Calculated properties

A (1 0 0)-oriented surface of CdZn3Ga4Sb4Te4 (Cm) was studied in r²SCAN+rVV10, where its surface energy σ equals 0.41 J/m².
Within r2SCAN, the (0001) surface of Hf2BBi2 (P-3m1) (slab: large) is found to have an E_ad of H using r²SCAN of -0.23 eV.
Within r2SCAN, SrLaGa3O7 (Cmm2) is found to have an atomic volume of 14.4 A^3/atom.
Within PBEsol ΔSCF, scaled to measurement, LiBaMgSiN3 (C2/m) is found to have an estimated energy of the first Ce³⁺ 4f–5d absorption band of 2.87 eV.